DFT results

We ran SevenNet-l3i5 (machine-learned potential) on LaLuAl2O6 [R32] and found that its volume per atom is 10.6 Å3/atom.

We ran MACE-MPA-0 (machine-learned potential) on HfPtIn [P-62m] and found that its arithmetic mean of the Voigt and Reuss shear moduli is 50.79 GPa, its E_Hill is 136.2 GPa, its elastic constant C11 is 218.4 GPa, its elastic constant C12 is 124.4 GPa, its elastic constant C13 is 113.7 GPa and its elastic constant C33 is 165.3 GPa.

When Ta2RuCo3 [R-3m] is calculated with RPA@PBEsol (remark: doubtful: it includes the strain energy of another functional's geometry), the formation energy is -0.15 eV per atom.

We ran r2SCAN on Zr3Pt3Al2Ga [Amm2] (remark: doubtful: it relaxed to a cell whose proportions differ from the given one's by over 8%) and found that its R(589 nm) is 52.75 %, its refractive index at 589 nm is 3.578, its extinction coefficient at 589 nm is 3.055, its refractive index at 193 nm is 1.751 and its extinction coefficient at 193 nm is 2.114.

When MgTe [P-3m1] is calculated with LDA, the calculated lowest direct bandgap is 1.697 eV. In experiments on MgTe (F-43m), the band gap is 3.6 eV.

When HgPbZnCdS4 [Cm] is calculated with HSE06, the formation energy is -0.52 eV per atom.

We ran rev-vdW-DF2 on GaSnBi [I4mm] (biaxially strained by -1% in the (100) plane) and found that its density of states within about 0.2 eV of the Fermi energy is 0.522 states/eV per atom and its average Fermi velocity is 10.54 10⁵ m/s.

When Pd2AuCuSn4 [P-3m1] (with the lattice vectors of Co2AuCuSn4) is calculated with r2SCAN+rVV10, the density of states within about 0.2 eV of the Fermi energy is 0.312 states/eV per atom.

We ran r2SCAN on CsInMo2O8 [P-3m1] (-2.4% uniaxial strain along [11-20]) (remark: doubtful) and found that its hole effective mass (harmonic mean over directions) is 3.256 mₑ.

We ran PET-OMat-S (machine-learned potential) on CoNiPd4 [Amm2] and found that its volume per atom is 14.0 Å3/atom.

We ran PBEsol on Ti2VSn [P42/mmc] and found that its magnetization M is 0.00 Bohr magnetons per atom.

When C4H10Se [P1] is calculated with MS-PBEl, the hole effective mass (harmonic mean over directions) is 5.163 mₑ.